Simulation summary

- monoclinic Al1 As4 Ga6 P3 [Cm, #8], substitutional Cd on the Ga site (site 3 of 6), 1 in every 18 substituted: GGA-PBEsol ΔE_sub 1.22 eV
- cubic Ir1 Nb1 Ta1 Ti1(110) surface [F4̄3m, #216], 13.4 Å slab: r²SCAN average DOS within approximately ±0.2 eV of the Fermi level 0.836 states/eV per atom
- tetragonal Ca1 Cu2 O2 [I4₁/amd, #141], substitutional Co on the Cu site, x_Co = 25%: r²SCAN net spin magnetic moment per cell 2 μB, largest local magnetic moment (spin contribution) 1.932 μB
- orthorhombic BaCu₂Se₂(001) surface, 10.6 Å slab: HSE06 calculated electronic band gap 1.45 eV; vs experiment: bulk BaCu2Se2 (Pnma): band gap = 1.8 eV (powder, 295 K, diffuse reflectance)